## HfMnPt6 (space group Fm-3m), elements: metals
DFT-r2SCAN results
energy of the cheapest swap of two unlike atoms: -0.32 eV

## Ag7La8NaO16 (space group P-1)
r2SCANh results
formation energy: -2.4 eV per atom

## Ag4HgGe2S7 (space group Cc)
DFT-HSE06 results
calculated band gap: 1.7 eV

## GdZn(110) (space group Pm-3m)
DFT-r2SCAN results
remark: on (110), C next to Gd, H to Gd and Zn
barrier to splitting adsorbed CH4 in r2SCAN: 1.03 eV
barrier to splitting gaseous CH4 in r2SCAN: 0.886 eV
transition-state energy for splitting CH4 in r2SCAN: 0.89 eV

## OsSSb (space group P2_1/c)
G0W0 with spin-orbit coupling results
calculated band gap: 1.5 eV
measured: band gap 1.2 eV (powder, 300 K, handbook value)

## GeSc2Se4(111) (space group Fd-3m)
r2SCAN+rVV10 results
surface energy: 0.6 J/m²

## α-MoO4Zn, Li dopant on a Zn site (LiZn)
the study of a defect (r2SCAN, against HSE06's band edges) results
dopant's formation energy in mid-gap: 0.72 eV

## GaN3Sr3 (space group P6_3/m)
HSEsol results
formation energy: -0.7 eV per atom

## C15 ZrCo2 (space group Fd-3m), (211) surface
DFT-r2SCAN results
work function: 4.0 eV

## In2P4Sr3 (space group Pnnm)
DFT-r2SCAN results
formation energy: -1.0 eV per atom

## Ag2S4SiSr (space group I222)
the study of doping limits (r2SCAN+rVV10, against HSE06's band edges) results
n-type doping limit below the conduction-band bottom: 1.452 eV
p-type doping limit above the valence-band top: -1.12 eV

## Ge3Sc4 (space group I-43d)
DFT-r2SCAN results
formation energy: -0.9 eV per atom